Simulation summary

At the r²SCAN level, In₆SbPTe₄ (No. 12) shows a volume per atom of 28 Å3/atom.
According to r²SCAN+rVV10, boron nitride (No. 187) has a volume per atom of 9 Å3/atom. In the lab, BN (F-43m) shows a volume of 5.91 Å³/atom (diffraction).